Experimentally, bulk MoO3 (orthorhombic alpha-MoO3, Pnma) has a band gap of 3.2 eV. vdW-DF-C09 gives a two-dimensional (2D) nanosheet of molybdic oxide-II (P21/m, #11) (1 monolayer) a calculated VBM–CBM gap of 1.78 eV.
DFT (LDA) gives a CSi7(11-20) slab (R3m, #160) (slab thickness = 7.3 Å) an electron work function of 5.01 eV.
PET-OMat-S+D3(BJ) (machine-learned potential) predicts that Li3PSe4 (I-42m) has a V/N of 21.9 Å³ per atom.
DFT-r2SCAN predicts that a SrZn2Ag(110) slab (P4/mmm, #123) (slab thickness = 7.3 Å) has a calculated VBM–CBM gap of 0.00 eV.
DFT-PBE predicts that HfWN2 (P-3m1) (remark: doubtful: it includes the strain energy of another functional's geometry) has a formation energy of -0.76 eV/atom.
DFT-HSE06 gives a neutral N vacancy in Ge3N4 (I-43d) (28-atom cell) a calculated energy of the lowest unoccupied state relative to the highest occupied state of 0.000 eV and a maximum atom-resolved spin moment of 0.048 Bohr magnetons.
DFT-PBEsol gives In substituting for Ge in SnGeS4 (I-4) (1 in 5) a maximum atom-resolved spin moment of 0.075 Bohr magnetons.
DFT-HSE06 predicts that an ordered Hg0.5Zn0.5Te(11-20) slab (R3m, #160) (slab thickness = 4.4 Å) has an E_vac − E_CBM of 3.18 eV.
DFT (LDA) predicts that the (110) surface of Na2CdPb (F-43m) (8.0 Å film) has a density of states within about 0.2 eV of the Fermi energy of 0.499 states/eV per atom.
PET-MAD-S 1.6+D3(BJ) (machine-learned potential) gives an ordered HgSe0.5Te0.5(11-20) slab (R3m, #160) (slab thickness = 9.1 Å) a surface energy γ of 0.28 J/m².
DFT-PBEsol predicts that Al4PN3 (P-43m, #215) has a bulk modulus B_0 of 155 GPa.
In the lab, ZrC (Fm-3m) shows a formation enthalpy of -44 kcal/mol (NaCl type, 298 K). PET-OMat-S (machine-learned potential) predicts that B1 zirconium monocarbide has a formation energy of -0.92 eV/atom.
AM05 predicts that Ni substituting for Al in VMn2Al (Fm-3m) (25% Ni) (remark: doubtful) has a density of states within about 0.4 eV of the Fermi energy of 0.939 states/eV per atom, a spin polarization P close to the Fermi level of -26.34 %, a net magnetic moment of the simulation cell (spin only) of 12.8 Bohr magnetons and a maximum atom-resolved spin moment of 2.106 Bohr magnetons.
DFT-PBEsol gives neutral Ga on the Al site (site 3 of 3) in ordered Al1.5Ga0.5O3 (Cm, #8) (30-site supercell) an avg. 1NN radial relaxation around the defect (+ outward, − inward) of 0.060 Å and a largest atomic shift in the host crystal of 0.070 Å.
When bulk RuAl2 (Fddd) is measured, the band gap is 0.3 eV (polycrystal, 95% dense, Arrhenius fit of resistivity above 500 K). DFT-PBE predicts that a RuAl2(10-10) slab (P-3m1, #164) (slab thickness = 19.8 Å) has a calculated VBM–CBM gap of 0.00 eV.
DFT-r2SCAN predicts that the neutral Bi vacancy (site 1 of 3) in trigonal platinum dibismuthide (P31m, #157) (Pt-rich limit, 27-atom supercell) has a defect formation energy of 0.85 eV.
DFT-PBEsol gives a substitutional P impurity at the Si site (site 6 of 9) in ordered Ge0.1Si0.9 (Cm, #8) (on 1 of 27 sublattice sites) (remark: doubtful: it includes the strain energy of another functional's geometry) a ΔE_sub of 0.13 eV.
Experiment gives bulk Cs2TeI6 (Fm-3m) a band gap of 1.5 eV (indirect). HSE06@PBE predicts that a vacancy-ordered double perovskite cesium hexaiodotellurate(111) slab (slab thickness = 6.7 Å) has a calculated VBM–CBM gap of 2.29 eV.
DFT-PBE predicts that neutral Hf on the Be site (site 6 of 10) in Be24HfMn (C2/m, #12) (26-site supercell) has a density of states within about 0.4 eV of the Fermi energy of 0.209 states/eV per atom, a spin polarization P close to the Fermi level of 1.75 %, a net magnetic moment of the simulation cell (spin only) of 1.546 Bohr magnetons and a maximum atom-resolved spin moment of 1.685 Bohr magnetons.
PBE+D3(BJ) predicts that a two-dimensional (2D) nanosheet of TiPI (P3m1, #156) (2 monolayers) has a cleaving energy of 0.65 J/m².
In experiments on ZnTe (P63mc), the band gap is 2.3 eV (nanostructure, micro-photoluminescence of single nanowires at room temperature). DFT-PBE gives wurtzite zinc telluride (P63mc, #186) a calculated VBM–CBM gap of 1.56 eV.
MACE-MPA-0 (machine-learned potential) predicts that CoCu2 (P-3m1) (remark: without LO-TO splitting) has a highest Γ-point phonon frequency of 214 cm^-1.
PBE+D3(BJ) gives a two-dimensional (2D) nanosheet of Pb3SnO4 (Pm, #6) (1 monolayer) (remark: doubtful) an E_vac − E_CBM of 2.64 eV.
DFT-r2SCAN predicts that PdSeS (P213, #198) has a theoretical density of 6.410 g/cc, a mean NN distance of 2.320 Å, a cell parameter a of 6.085 Å, an average distance between Se and its 4 nearest neighbours of 2.509 Å and an average distance between S and its 4 nearest neighbours of 2.451 Å.
HSE06@PBE gives a two-dimensional (2D) nanosheet of ordered GaTe0.5Se0.5 (Cm, #8) (2 monolayers) (remark: doubtful) an ionisation energy of 5.62 eV.
DFT-PBEsol predicts that a LaTiGe2(001) slab (Cmcm, #63) (slab thickness = 8.3 Å) has an electron work function of 3.46 eV.
WC gives a Ni2Cu5(100) slab (C2/m, #12) (slab thickness = 8.2 Å) a density of states within about 0.2 eV of the Fermi energy of 0.698 states/eV per atom.
DFT (LDA) gives zinc-blende GeC (F-43m) a G_Hill of 157.0 GPa, an E_Hill of 373.9 GPa, an elastic stiffness constant C11 of 346.7 GPa, an elastic stiffness constant C12 of 128.8 GPa, an elastic stiffness constant C44 of 200.6 GPa and a polycrystalline Poisson's ratio ν (Hill average) of 0.191.
DFT-PBEsol predicts that In2AlGaO6 (R3, #146) has an elastic stiffness constant C33 of 244.0 GPa, an elastic stiffness constant C44 of 77.17 GPa, a polycrystalline Poisson's ratio ν (Hill average) of 0.291, a longitudinal acoustic velocity (polycrystalline average) of 6.684 km/s, an isotropic aggregate V_S of 3.628 km/s and a Debye temperature from elastic constants of 547.8 K.
DFT-PBE gives neutral Ge on the Pb site in PbGeO4 (Pmn21, #31) (24-atom host supercell, chemical potentials taken from the elemental phases) (remark: doubtful: it includes the strain energy of another functional's geometry) a defect formation energy of -3.49 eV.
HSE06@PBE predicts that a BeZnSe2(110) slab (I-42d, #122) (slab thickness = 9.7 Å) has an ionisation energy of 6.47 eV.
TPSS predicts that a substitutional Ti impurity at the Cr site in NaCrSe2 (R-3m, #166) (on 1 of 7 sublattice sites) (remark: doubtful: it includes the strain energy of another functional's geometry) has a ΔE_sub of -1.17 eV.